Calculated properties

| Formula | Space group | Case | Functional | Remark | Result | lab value |
|---|---|---|---|---|---|---|
| InP (indium phosphide) | - | -2.4% axial strain in the [110] direction | PBE+D3 | - | harmonic average of the effective mass of holes over crystal directions 0.122 m₀ | unstrained InP (F-43m): hole mass = 0.64 m_e (density-of-states) |
| rhombohedral KICl₂ | R-3m | - | TPSS | - | theoretical band gap 2.28 eV | - |
| trigonal HfZr₂N₃ (hafnium zirconium nitride) | P-3m1 | - | DFT (r2SCAN) | - | formation energy from the elements -1.93 eV/atom | - |
| cubic perovskite CsHgF₃ | - | under 2.5 GPa pressure | DFT (r2SCAN) | - | unit-cell edge length a 4.540 Å; ρ_calc 6.928 g/cm3; average distance from each atom to its closest neighbor 2.458 Å; shortest F–neighbor distance in the first coordination shell 2.270 Å; longest center-to-vertex distance in the F coordination polyhedron 2.270 Å; volumetric strain -3.659 % | CsHgF3 (Pm-3m) at ambient pressure: a = 4.57 Å |
| antifluorite Na₂Te | - | - | PBE+D3(BJ) | - | average volume per atom 31.0 A^3/atom | volume = 32.42 Å³/atom (diffraction) |
| tetragonal intermetallic CoPtIrAl₃ | P4mm | - | DFT-PBE | - | average volume per atom 13.4 A^3/atom | - |
| cubic intermetallic TiWRuAl | F-43m | - | DFT (r2SCAN) | - | elastic constant C44 88.52 GPa; direction-averaged Drude plasma frequency 5.261 eV; ρ × λ (directional average) 7.156 10⁻¹⁶ Ω m²; polycrystalline Poisson's ratio ν (Hill average) 0.368; longitudinal wave velocity of the polycrystalline aggregate 5.331 km/s; polycrystalline shear wave velocity 2.439 km/s | - |
| L12 ScAl₃ | - | biaxial ε_∥ = +2.4%, (111) plane | AM05 | - | bulk resistivity × MFP, basal plane 12.94 10⁻¹⁶ Ω m²; ρλ product along [001] 13.14 10⁻¹⁶ Ω m²; E_strain 12.00 meV per atom; ⟨σ_∥⟩ (tension positive) 4.606 GPa | - |
| tetragonal AlBP₂ | P-4m2 | biaxial ε_∥ = -2.25%, (110) plane | PET-OMat-S (machine-learned potential) | without LO-TO splitting | highest Γ-point phonon frequency 679 cm-1 | - |
| rhombohedral KLuS₂ (potassium lutetium sulfide) | R-3m | - | PET-OMAD-S (machine-learned potential) | - | average volume per atom 24.1 A^3/atom | volume = 24.61 Å³/atom (301 K, diffraction) |
| cubic ZnO (zinc oxide) | F-43m | - | DFT-PBEsol | - | CBM effective mass 0.12 m₀ | ZnO (phase not stated): electron mass = 0.24 m_e (single crystal, bare mass, above LO phonon frequency, Faraday effect) |
| rocksalt TaC | Fm-3m | +2.4% axial strain in the [001] direction | DFT (r2SCAN) | - | basal-plane ρ_e-ph at 300 K 20.33 μΩ-cm; phonon resistivity ρ_ph parallel to c at T = 300 K 38.26 μΩ-cm; λ_e-ph 1.244; electronic mean free path at T = 300 K 3.094 nm | unstrained TaC (Fm-3m): resistivity = 25 μΩ cm (295 K, handbook value), electron–phonon coupling constant = 0.62; unstrained TaC (fcc, Fm-3m): resistivity = 30 μΩ cm (293 K) |
| gamma-MoC | - | - | DFT-PBEsol | - | incompressibility 373 GPa | - |
| Heusler HfPd₂Al | - | - | DFT (LDA) | - | average volume per atom 15.6 A^3/atom | - |
| L10 NiCu | - | - | DFT-PBE | - | lowest zone-center optical phonon frequency (negative if imaginary) 184.2 cm-1 | - |
| rutile IrO₂ | - | under 12 GPa pressure | DFT-PBEsol | without LO-TO splitting | highest Γ-point phonon frequency 814 cm-1 | IrO2 (rutile, P42/mnm) at ambient pressure: highest zone-centre phonon = 752 cm⁻¹ (Raman scattering) |
| AlB2N3 | I-4m2 | -0.8% biaxial strain in the (001) plane | MS2 | - | theoretical band gap 3.53 eV | - |
| cubic Pb₄Se₃S | Pm-3m | - | DFT-PBEsol | - | polycrystalline shear modulus in the Voigt-Reuss-Hill approximation 30.00 GPa; E_Hill 76.16 GPa; ω_max(Γ) of the simulation cell 97.58 cm-1; ΔE_mix vs. Fm-3m PbSe and Fm-3m PbS 9.492 meV per atom; polycrystalline Poisson's ratio ν (Hill average) 0.269; longitudinal wave velocity of the polycrystalline aggregate 3.407 km/s | - |
| rhombohedral GaAlN₂ (gallium aluminum nitride) | R-3m | same cell size and shape as InAlN₂ | PBE0@PBE | - | theoretical direct gap E_g,dir 3.402 eV | - |
| tetragonal Hf₂Ge (hafnium germanide) | I4/mcm | under 9 GPa pressure | DFT-PBE | - | average volume per atom 18.5 A^3/atom | - |
| rhombohedral GaAlSb₂ (gallium aluminum antimonide) | R3m | - | DFT-PBEsol | - | average volume per atom 29.0 A^3/atom | - |
| cubic SrSe (strontium selenide) | Fm-3m | same cell size and shape as BaSe | DFT-PBE | - | harmonic average of the effective mass of holes over crystal directions 0.472 m₀ | - |
| Si-II | - | - | MACE-MPA-0 (machine-learned potential) | - | energy with respect to the hexagonal diamond structure 286.4 meV per atom | - |
| zincblende SiC | - | +2% strain along the [001] axis, no transverse cell relaxation | GFN1-xTB (tight binding) | - | theoretical direct gap E_g,dir 3.800 eV | unstrained SiC (cubic, F-43m): smallest direct gap = 6.0 eV (300 K) |